Simulation summary

K$_2$NbAsO$_2$ (space group Cmc2$_1$, #36), temperature: 300 by Boltzmann equation in PET-MAD, on a structure that the potential relaxed and DFT didn't => average lattice thermal conductivity at room temperature from the Boltzmann transport equation with a machine-learned potential 0.88 W/m-K, κ$_{ph}$ at room temperature along the most thermally conductive direction, from the BTE using a machine learning potential (MLP) 0.95 W/m-K, lowest principal lattice thermal conductivity (LTC) at room temperature from a phonon BTE calculation with a machine learning potential (MLP) 0.76 W/m-K, ratio of maximum to minimum directional lattice thermal conductivity at room temperature from the Boltzmann transport equation with a machine learning interatomic potential 1.25, direction-averaged LTC in the isotopically pure limit at room temperature (MLP-based phonon BTE) 0.88 W/m-K, average fractional linewidth Γ/ω at room temperature from the phonon BTE with an ML potential 6.1 %
CaPtSi (space group P2$_1$/c, #14) by r²SCAN => solar absorption efficiency of a flat surface 47 %, −ε$_1$/ε$_2$ at 532 nm 0.00, reflectance R at λ = 532 nm 49 %, daylight transmittance at a film thickness of 10 nm 28 %, reflectance difference between polarizations at 532 nm 4 points
Ca$_2$ZrTiO$_6$ (space group R3, #146) by HSE06 => calculated minimum direct band gap 5.67 eV
mercuric thiocyanate (Hg(SCN)$_2$) (space group C2/m, #12) by HSE06, on the structure from r2SCAN, of the electrons alone, at long wavelengths => birefringence at the HSE06 level 0.570, n (HSE06) 1.853
Rb$_2$CuRhBr$_6$ (space group R$\bar{3}$, #148) by r2SCAN+rVV10 (remark: without LO-TO splitting) => top zone-centre optical mode 220 cm-1
NaSbBr$_2$F$_2$ (space group P$\bar{1}$, #2) by r²SCAN => ρ 3.78 g/cm3, cohesive energy per atom 3.19 eV/atom
Li5Al3Si2P2 (space group P42/nmc) by HSE06 => net spin moment 0.00 Bohr magnetons per atom
CsRh$_2$PbBi (space group I4mm, #107) by r²SCAN => ρ 8.42 g/cm3, cohesive energy per atom 3.60 eV/atom, DOS at E$_F$ 0.246 per eV per atom
lead hafnate (PbHfO$_3$) (space group R3c, #161), start: r²SCAN by GW (G0W0 from r2SCAN) => calculated bandgap energy 4.44 eV; vs experimental value: PbHfO3 (perovskite, Pbam): band gap = 3.4 eV (optical measurement)
Ca2P2O7 (space group C2/m) by r²SCAN => high-frequency dielectric constant ε$_∞$ 2.64, lowest optical phonon frequency ω$_{opt}$(Γ) 91 cm-1, highest zone-centre phonon wavenumber with the longitudinal-optical (LO) correction 1217 cm-1
Ag$_5$Au$_3$S$_4$ (space group R$\bar{3}$m, #166) by HSE06 => calculated bandgap energy 1.94 eV
Sb2SeS2 (space group P3m1) by r²SCAN => calculated bandgap energy 0.68 eV; vs experimental value: Sb2SeS2 (alloy, Pnma): band gap = 1.42 eV (film, optical transmission)